Compound; Space group; Theory; Volume per atom [Å3/atom]; experimental value
Ge1 Hf2 Si3; No. 5; PBE; 16.6; -
Ag1 Cu1 In4; No. 97; PET-OMAD-S (machine-learned potential); 20.5; -
Hf2 S3 Se5 Sn2; No. 8; PBE+D3(BJ); 24.1; -
rock-salt zinc oxide; -; r2SCAN; 9.7; ZnO (P63mc): volume = 11.90 Å³/atom (298 K, diffraction)
Al1 Br2 Cl4 Sc1; No. 2; PBE; 25.0; -
Ag1 Zr2; No. 139; PBEsol; 20.6; volume = 21.08 Å³/atom (diffraction)
SiO2 (silica); No. 33; non-SCC DFTB (tight binding); 13.9; SiO2 (P3221): volume = 13.03 Å³/atom (diffraction)
B2 Nb1 Ta1; No. 38; PBEsol; 11.1; -
InGaAlAs3; Imm2; PBEsol; 24.6; -
Mo1 Se1 Te1; No. 160; PBE+D3(BJ); 21.6; -
hexagonal CsMgCl3; P63/mmc; PET-OMat-S (machine-learned potential); 30.2; -
GaAlN2; P3m1; SevenNet-l3i5 (machine-learned potential); 11.2; -